Calculated properties

compound  symmetry  case  measured  method  result
TmFe2Co2C  Cmm2, orthorhombic  -  -  GGA-PBE  lattice parameter along the a axis 4.974 Å; lattice parameter b 8.763 Å; c-axis lattice parameter 6.668 Å
Ru2GeSi  P4/mmm, tetragonal  (110) plane strained biaxially by -1%  -  r²SCAN  lattice parameter along the a axis 2.960 Å; c-axis lattice parameter 5.894 Å; mass density 9.744 g cm⁻³; average nearest-neighbor distance ⟨d_NN⟩ 2.528 Å; shortest Ru nearest-neighbour distance 2.514 Å; distance from ruthenium to the furthest atom in its first coordination sphere 3.045 Å
NbAs2  C2/m, monoclinic  -  a = 9.356, c = 7.797 Å (monoclinic C12/m1, powder XRD, on the paper's own axes), density = 7.41 g/cm³ (monoclinic)  r²SCAN  lattice parameter along the a axis 9.371 Å; lattice parameter b 3.414 Å; c-axis lattice parameter 7.838 Å; mass density 7.386 g cm⁻³; average nearest-neighbor distance ⟨d_NN⟩ 2.609 Å; β (conventional cell) 119.5 degrees
YbSi  Cmcm, orthorhombic  -  a = 4.19, c = 3.77 Å (on the paper's own axes), density = 8.169 g/cm³ (X-ray)  GGA-PBE  lattice parameter along the a axis 4.506 Å; lattice parameter b 10.66 Å; c-axis lattice parameter 3.877 Å; mass density 7.173 g cm⁻³; average nearest-neighbor distance ⟨d_NN⟩ 2.751 Å; shortest Yb nearest-neighbour distance 3.064 Å
NbS2Cl2  C2/m, monoclinic  -  a = 6.278, b = 11.091, c = 6.693 Å (crystal structure determination, on the paper's own axes), density = 3.45 g/cm³ (monoclinic, X-ray density)  PBE+D3(BJ)  lattice parameter along the a axis 6.209 Å; lattice parameter b 11.07 Å; c-axis lattice parameter 6.598 Å; mass density 3.573 g cm⁻³; average nearest-neighbor distance ⟨d_NN⟩ 2.324 Å; β (conventional cell) 110.9 degrees
Sc5In2N7  I4/mmm  -1.5% uniaxial strain along [001]  -  GGA-PBE  lattice parameter along the a axis 3.241 Å; c-axis lattice parameter 31.75 Å; mass density 5.500 g cm⁻³; average nearest-neighbor distance ⟨d_NN⟩ 2.243 Å; shortest In nearest-neighbour distance 2.292 Å; distance from indium to the furthest atom in its first coordination sphere 2.332 Å
La5Ni6Al9  R-3m, rhombohedral  -  -  GGA-PBE  lattice parameter along the a axis 6.445 Å; c-axis lattice parameter 33.29 Å
In3PAsSb  Cm  -2.4% biaxial strain in the (001) plane  -  GGA-PBE  lattice parameter along the a axis 14.30 Å; lattice parameter b 4.323 Å; c-axis lattice parameter 12.74 Å; mass density 5.314 g cm⁻³; average nearest-neighbor distance ⟨d_NN⟩ 2.636 Å; shortest P nearest-neighbour distance 2.562 Å
Ni20B6Sn3  Fm-3m, cubic  +3% axial strain in the [111] direction  unstrained Ni20B6Sn3 (Fm-3m): a = 10.598 Å (diffraction)  r²SCAN  lattice parameter along the a axis 10.63 Å; mass density 8.834 g cm⁻³; average nearest-neighbor distance ⟨d_NN⟩ 2.137 Å; shortest Ni nearest-neighbour distance 2.061 Å; distance from nickel to the furthest atom in its first coordination sphere 2.157 Å; average lateral strain -0.916 %
Zr2N  P42/mnm, tetragonal  (001) plane strained biaxially by -3%  -  GGA-PBEsol  lattice parameter along the a axis 5.210 Å; c-axis lattice parameter 3.338 Å; mass density 7.201 g cm⁻³; average nearest-neighbor distance ⟨d_NN⟩ 2.175 Å; shortest N nearest-neighbour distance 2.175 Å; distance from nitrogen to the furthest atom in its first coordination sphere 2.250 Å
δ2-MoN  -  -0.5% axial strain in the [0001] direction  unstrained MoN (hexagonal): density = 9.2 g/cm³ (298 K)  GGA-PBEsol  lattice parameter along the a axis 2.901 Å; c-axis lattice parameter 5.408 Å; mass density 9.262 g cm⁻³; average nearest-neighbor distance ⟨d_NN⟩ 2.153 Å; shortest N nearest-neighbour distance 2.153 Å; distance from nitrogen to the furthest atom in its first coordination sphere 2.153 Å
GeSi3  R3m, rhombohedral  -  -  GGA-PBEsol  lattice parameter along the a axis 3.879 Å; c-axis lattice parameter 19.00 Å; mass density 3.156 g cm⁻³; average nearest-neighbor distance ⟨d_NN⟩ 2.362 Å